compound & space group & experiment & theory & result \\
\hline
RhIrS$_{3}$ & No. 14 & - & r2SCAN+rVV10 & calculated minimum direct band gap 0.78 eV \\
KBiSe2 & P63/mmc & KBiSe2 (R-3m): volume = 30.22 Å³/atom (298 K, diffraction) & r2SCAN+rVV10 & atomic volume 30.1 Å^3/atom \\